TlSb (Pm-3m): calculated and measured properties

Volume: measured: 28.76 Å³/atom (diffraction) | calculated: LDA 26.69 Å³/atom; r2SCAN+rVV10 28.29 Å³/atom